FeNiPt in No. 44 / BLYP / net magnetic moment μ: 1.30 μ_B/atom
C40 HfSn2, under biaxial strain of -1.2% in the (0001) plane / r²SCAN / out-of-plane strain normal to (0001): 0.358 %
ordered Ga0.5Al0.5N in No. 160 / HSE06@PBE / calculated minimum direct band gap: 3.801 eV
Mo2S4Se2V, 2D form / r²SCAN / DOS within ~0.2 eV of E_F: 0.451 states/eV per atom
Bi2TiZn in No. 156, under biaxial strain of +1.2% in the (0001) plane / PBE / lattice parameter a: 4.429 Å / unit-cell parameter c: 7.272 Å / density: 7.139 g/cm3 / average nearest-neighbour interatomic distance: 2.780 Å / smallest first-neighbour distance of zinc: 2.788 Å / longest center-to-vertex distance in the Zn coordination polyhedron: 2.993 Å
Ga5NSb4 in No. 123 / PET-OMAD-S (machine-learned potential) / E_form: 0.32 eV per atom
Ag2PdSn in No. 156 / WC / calculated bandgap: 0.00 eV
N5Nb2Ti3 in No. 166, under biaxial strain of -0.8% in the (10-10) plane / PBEsol / volume per atom: 9.7 Å3/atom
AlGaO3 in R3c / LDA (remark: without LO-TO splitting) / top zone-centre optical mode: 722 cm-1
rhombohedral NiSe / SevenNet-l3i5 (machine-learned potential) (remark: doubtful: it includes the strain energy of another functional's geometry) / E_form: -0.30 eV per atom [measured: NiSe (phase not stated): formation enthalpy -14.7 kcal/mol (precipitated)]
AlN in No. 225 / LDA / calculated minimum direct band gap: 6.135 eV [measured: AlN (F-43m): smallest direct gap 5.93 eV (film, spectroscopic ellipsometry)]
AlAs4In5P2 in No. 25 / SevenNet-l3i5 (machine-learned potential) / E_form: -0.29 eV per atom
Ca2Ge2MgPb in No. 115, P-4m2 configuration, 100% heteroatomic pairs / PBEsol / DOS within ~0.4 eV of E_F: 0.407 states/eV per atom
BaBiCdF in No. 129, +2% strain along [001], no Poisson relaxation / PBE0@PBE / calculated minimum direct band gap: 1.473 eV
AsGa2In2N3 in No. 8 / PET-OMAD-S (machine-learned potential) / K_0: 102 GPa
matlockite-type BaFI / PET-MAD-S 1.6 (machine-learned potential) / volume per atom: 29.2 Å3/atom [measured: volume 28.74 Å³/atom (diffraction)]
RuSi2 in No. 225 / rVV10 / volume per atom: 15.7 Å3/atom
Co4Fe5Ni3Pt2 in No. 99, +3% strain along [001], no Poisson relaxation / PBE / net magnetic moment μ: 1.70 μ_B/atom
HfNb2O8Zr in No. 38, under biaxial strain of -1% in the (001) plane / PET-MAD-S 1.6 (machine-learned potential) / strain energy per atom: 3.901 meV per atom / average in-plane stress (σ_xx + σ_yy)/2 (tensile > 0): -5.851 GPa
SSeZr, 2D form / PET-OMat-S (machine-learned potential) / lowest optical phonon frequency at Γ (imaginary shown as negative): 93.11 cm-1
Al3As7Ga4 in No. 8, under biaxial strain of +2.4% in the (100) plane / LDA / longest center-to-vertex distance in the As coordination polyhedron: 2.485 Å / out-of-plane strain normal to (100): -1.276 %
rutile F2Ni in No. 136 / PBEsol+U / highest spin magnetic moment among all atomic sites: 1.829 μ_B [measured: ordered moment 2 μB (tetragonal, for Ni, 23 K)]
BN, 2D form / PBEsol / ionization energy: 5.90 eV
ordered Sc0.75Al0.25N in No. 166, -1% axial strain in the [11-20] direction / PBE / unit-cell parameter c: 30.54 Å / density: 4.223 g/cm3 / average nearest-neighbour interatomic distance: 2.184 Å / smallest first-neighbour distance of aluminum: 2.114 Å / longest center-to-vertex distance in the Al coordination polyhedron: 2.152 Å / average lateral strain: 0.220 %